Computed values

When Al2 C3 Ti1 V4 (R-3m) is calculated with r²SCAN, the formation energy is -0.67 eV/atom. We ran r2SCAN+rVV10 on Al1 F2 Fe1 O2 (I41md) and found that its formation energy is -2.76 eV/atom. We ran r2SCAN+rVV10 on Ba1 I4 Sr1 (P2/m) and found that its formation energy is -1.96 eV/atom. When LiRhSiO4 (P4122) is calculated with r²SCAN, the formation energy is -2.12 eV/atom. We ran r2SCAN+rVV10 on Be1 Ca2 Sb2 (Ibam) and found that its formation energy is -0.88 eV/atom. When cesium metaphosphate (P21) is calculated with r²SCAN, the formation energy is -2.43 eV/atom. In experiments on CsPO3 (P21/c), the formation enthalpy is -1241 kJ/mol (298.15 K, National Bureau of Standards evaluation). We ran r2SCAN+rVV10 on As4 Sn1 Te4 (P-3m1) and found that its formation energy is 0.00 eV/atom. When B1 O3 Sb1 (Pc) is calculated with rev-vdW-DF2, the formation energy is -1.89 eV/atom. When EuAuGe (P-6m2) is calculated with r²SCAN, the formation energy is -0.79 eV/atom. When Mg1 Ni11 (P4/mmm) is calculated with r²SCAN, the formation energy is 0.00 eV/atom. We ran r2SCAN+rVV10 on CaTa2F12 (P2/m) and found that its formation energy is -3.66 eV/atom. When Cr2 Ni7 O10 (C2/m) is calculated with r2SCAN+U, the formation energy is -1.49 eV/atom. We ran r2SCAN+U+rVV10 on Mn1 Na1 O4 Si1 (Pnma) and found that its formation energy is -2.50 eV/atom. When KC8 (Fddd) is calculated with r2SCAN+rVV10, the formation energy is -0.04 eV/atom. Measurements on it find a formation enthalpy of -32.1 kJ/mol. When Cd1 Hg1 S2 (P-4m2) is calculated with r²SCAN, the formation energy is -0.51 eV/atom. We ran r2SCAN+rVV10 on Pb2O3 (P21/c) and found that its formation energy is -1.15 eV/atom. Experiment gives it a formation enthalpy of -491.7 kJ/mol (298 K). When Ni6 Sc2 Y11 (Cm) is calculated with r²SCAN, the formation energy is -0.19 eV/atom. When Na1 O6 Pr1 Tc2 (R32) is calculated with r²SCAN, the formation energy is -2.27 eV/atom. When Cs5 Gd1 S4 (I-4) is calculated with PBE, the formation energy is -1.32 eV/atom. When Ge3 La1 Mn1 (P63/mmc) is calculated with PBE, the formation energy is -0.45 eV/atom. We ran r²SCAN on Al2 As5 Ga3 (I-4m2) and found that its formation energy is -0.52 eV/atom. We ran PBE on orthorhombic perovskite SrNbO3 and found that its formation energy is -2.83 eV/atom. When B3 Pr1 Si1 (I41/amd) is calculated with PBE, the formation energy is -0.47 eV/atom. We ran r2SCAN+rVV10 on As1 Rb1 Sn1 (P63mc) and found that its formation energy is -0.49 eV/atom. When N7 Sc6 Ta3 (P-3m1) (spin polarisation off) is calculated with r²SCAN, the formation energy is -1.78 eV/atom. We ran r2SCAN+U on NiP2O6 (C2/c) and found that its formation energy is -2.22 eV/atom. When Be1 F1 Li1 O4 S1 (Cc) is calculated with r²SCAN, the formation energy is -2.26 eV/atom. When F4 In1 Tl1 (P4/mmm) is calculated with r²SCAN, the formation energy is -2.48 eV/atom. We ran r2SCAN+U on NiAl2O4 (R3m) and found that its formation energy is -2.73 eV/atom. As measured, NiAl2O4 (cubic, Fd-3m) has a formation enthalpy of -1920.5 kJ/mol (298 K). We ran r²SCAN on Li1 Mo1 O6 V1 (Cm) and found that its formation energy is -2.32 eV/atom. When MoTcFeB2 (Cmmm) is calculated with PBE, the formation energy is -0.39 eV/atom. We ran r²SCAN on BaSrCu4O8 (Cmmm) and found that its formation energy is -1.45 eV/atom.